Computed values

PET-MAD-S 1.6 (machine-learned potential) run on L12 MgAg3 [Pm-3m] finished: volume per atom = 17.6 Å^3/atom [experiment: volume 17.34 Å³/atom (diffraction)]